At the HSE06 level, Ti$_{2}$InP in No. 194 (remark: without LO-TO splitting) shows a highest optical phonon frequency at Γ of 442 cm⁻¹. At the SOGGA level, Ra$_{2}$LaBiO$_{6}$ in No. 148 shows a volume per atom of 17.2 Å³/atom. According to r2SCAN, SrHgCu$_{2}$As$_{2}$ in No. 164 (remark: without LO-TO splitting) has a highest optical phonon frequency at Γ of 184 cm⁻¹. According to PBEsol0, KMgPCl$_{6}$ in No. 149 (biaxially strained by +3.6% in the (10$\bar{1}$0) plane) has a calculated bandgap of 4.82 eV. At the PBEsol level, Ba$_{2}$Sr$_{2}$SbBr$_{5}$ in No. 71 shows a speed of sound (longitudinal, polycrystalline) of 3.034 km s⁻¹, an aggregate shear-wave velocity V$_{S}$ of 1.659 km s⁻¹ and a Θ$_{D}$ (elastic) of 164.9 K. At the SevenNet-l3i5 (machine-learned potential) level, HfAgCu in No. 107 shows a bulk modulus B of 117 GPa. At the SCAN level, CaPtGeSi2 in I4mm shows a mean density of states in a window of roughly ±0.2 eV centred on E$_{F}$ of 0.260 states/eV per atom. At the PET-MAD-S 1.6 (machine-learned potential) level, Ta$_{7}$Pt in No. 139 (-0.5% [100] uniaxial strain) shows a volume per atom of 17.5 Å³/atom. As measured, TaN (P-62m) has a volume of 11.34 Å³/atom (diffraction). At the r2SCAN+D3(BJ)+SOC level, TaN in No. 189 shows a volume per atom of 11.2 Å³/atom. According to PBEsol+DMFT, Zr$_{2}$RuHg in No. 123 has a calculated bandgap of 0.00 eV. According to LDA, Ba2OsBiO6 in R-3 (-0.75% uniaxial strain along [1-100]) (remark: not the ground state) has a maximum site-projected spin moment of 1.784 Bohr magnetons. At the PBEsol level, Ni$_{2}$ZnGe in No. 225 shows an electron-phonon coupling constant λ of 0.671 and an electronic mean free path ℓ at 300 K of 5.498 nm. According to AM05, SrCaZn in No. 129 has a formation energy from the elements of -0.05 eV/atom. At the PBEsol level, HfPt2Si2 in I4/mmm (on the lattice of HfNi2Si2) shows a mean density of states in a window of roughly ±0.2 eV centred on E$_{F}$ of 0.475 states/eV per atom. According to MEAM (force field), AlN in Fm-3m (-0.5% biaxial strain in the (111) plane) has an energy difference ΔE with respect to the unstrained lattice of 0.961 meV per atom and a mean in-plane stress σ$_{∥}$ (positive = tensile) of -3.646 GPa. At the MACE-MPA-0 (machine-learned potential) level, ordered Mg$_{0.5}$Zn$_{0.5}$SnO$_{3}$ in No. 44 shows a formation energy from the elements of -1.75 eV/atom. When unstrained MnAl (τ, P4/mmm) is measured, the ordered moment is 1.94 μB (for Mn). At the LDA level, MnAl in Pm-3m (+2% biaxial strain in the (111) plane) shows a mean density of states in a window of roughly ±0.2 eV centred on E$_{F}$ of 1.086 states/eV per atom, a mean Fermi velocity ⟨v$_{F}$⟩ of 2.598 10⁵ m/s, a spin polarization around the Fermi energy of -82.46 %, a maximum site-projected spin moment of 1.788 Bohr magnetons, an energy difference ΔE with respect to the unstrained lattice of 11.08 meV per atom and a mean in-plane stress σ$_{∥}$ (positive = tensile) of 7.140 GPa. At the LDA level, ordered Al$_{0.25}$Ga$_{0.75}$Sb$_{0.75}$As$_{0.25}$ in No. 6 shows a calculated bandgap of 0.00 eV. According to r2SCAN, Zr$_{4}$In$_{3}$ in No. 191 has a C$_{33}$ of 211.3 GPa, a C$_{44}$ of 70.33 GPa, a Poisson's ratio (Hill) of 0.208, a speed of sound (longitudinal, polycrystalline) of 5.212 km s⁻¹, an aggregate shear-wave velocity V$_{S}$ of 3.164 km s⁻¹ and a Θ$_{D}$ (elastic) of 370.4 K. At the BEEF-vdW level, Sn2PbSi in P3m1 (on the lattice of Sn2GeSi) shows a mean density of states in a window of roughly ±0.2 eV centred on E$_{F}$ of 0.184 states/eV per atom. According to HSE06, LaPd$_{2}$Si in No. 166 has a C$_{13}$ of 79.45 GPa, a C$_{33}$ of 129.7 GPa, a C$_{44}$ of 13.66 GPa, a Poisson's ratio (Hill) of 0.394, a speed of sound (longitudinal, polycrystalline) of 4.144 km s⁻¹ and an aggregate shear-wave velocity V$_{S}$ of 1.732 km s⁻¹. According to PET-OMat-S (machine-learned potential), CaPb$_{2}$SnTe$_{4}$ in No. 10 (-1.2% [001] uniaxial strain) (remark: without LO-TO splitting) has a highest optical phonon frequency at Γ of 157 cm⁻¹. According to PBEsol, MnCo$_{2}$CuN in No. 123 has a mean density of states in a window of roughly ±0.2 eV centred on E$_{F}$ of 0.961 states/eV per atom, a spin polarization around the Fermi energy of -16.38 % and a maximum site-projected spin moment of 2.115 Bohr magnetons. At the v2-sregTM level, HfNbCr$_{4}$ in No. 216 (biaxially strained by +1.5% in the (110) plane) shows a mean density of states in a window of roughly ±0.2 eV centred on E$_{F}$ of 0.625 states/eV per atom. According to r2SCAN, LaPbSbO6 in P312 (remark: doubtful) has a hole eff. mass (directional harmonic avg.) of 3.445 m_0. According to TASK, LiAsF$_{6}$ in No. 12 (remark: doubtful) has a hole eff. mass (directional harmonic avg.) of 4.049 m_0. At the revTPSS level, MgSe in R3m (+1% uniaxial strain along [1-100]) shows an energy difference ΔE with respect to the unstrained lattice of 0.359 meV per atom and a uniaxial tensile stress (negative in compression) of 0.441 GPa. According to HSE06, TaW$_{3}$ in No. 129 has a calculated bandgap of 0.00 eV. According to optB88-vdW, ordered PbS$_{0.6}$Se$_{0.4}$ in No. 166 (-3% [0001] uniaxial strain) has a volume per atom of 28.9 Å³/atom. According to SevenNet-0 (machine-learned potential), HfZrCSe in No. 160 has a bulk modulus B of 139 GPa. According to r2SCAN, ordered In$_{0.2}$Ga$_{0.8}$P$_{0.2}$As$_{0.8}$ in No. 160 (biaxially strained by -0.75% in the (0001) plane) has a lowest zone-center optical phonon frequency (negative if imaginary) of 39.51 cm⁻¹. According to r2SCAN, MgZn2AsClI2 in Pm has an ε$_{s}$ of 8.2.